Computed values

DFT-PBEsol predicts that Be2Zn3S2Se3 (space group R3m) has a mean atomic volume of 19 Å3/atom.
DFT-PBEsol gives ZrGe5Ta2C2 (space group #139) a mean atomic volume of 16 Å3/atom.
GAM predicts that Ba2BiSbO6 (space group #148) has a mean atomic volume of 16 Å3/atom. As measured, Ba2BiSbO6 (R-3) has a volume of 15.66 Å³/atom (diffraction).
DFT-PBEsol gives Ac4N2O3 (space group #12) a mean atomic volume of 21 Å3/atom.